Simulation summary

- YGe3 [#63], (010) biaxial strain, ε = +2.4%: MACE-MPA-0 (machine-learned potential) volume 21.8 Å³ per atom
- ordered HgSe0.25S0.5Te0.25 [#6]: GGA-PBEsol volume 28.4 Å³ per atom
- Au2AgZn [#123]: AM05 volume 16.0 Å³ per atom
- BaAl2Te4 [#97]: r²SCAN volume 36.1 Å³ per atom [observed: BaAl2Te4 (P4/nbm): volume 34.77 Å³/atom (diffraction)]
- Ag2ZnAsS4 [I-42m]: r²SCAN volume 22.2 Å³ per atom
- NbZn2Mg [P4/mmm]: rMS-RPBEl volume 16.3 Å³ per atom
- MnFeSe2 [#115]: DFT-LDA volume 16.7 Å³ per atom
- α-tungsten diphosphide, under uniaxial strain of -1.5% in the [100] direction: SG4 volume 14.2 Å³ per atom [observed: unstrained WP2 (C2/m): volume 14.60 Å³/atom (diffraction)]
- fluorite CdF2 [Fm-3m]: HSE volume 13.4 Å³ per atom [observed: volume 13.03 Å³/atom (diffraction)]
- W3Rh [Immm]: PET-OMat-S (machine-learned potential) volume 15.8 Å³ per atom
- SrCuGa2Sn [#44]: GGA-PBEsol volume 21.0 Å³ per atom
- WTa2S5Te [#156]: HSE06+D3(BJ) volume 18.4 Å³ per atom